How well do first-principles methods describe Li2Sr6Cr2ON8 (P-1)?

Volume. Calculations give 15.06 Å³/atom with r2SCAN. In the lab it is 15.15 Å³/atom (diffraction).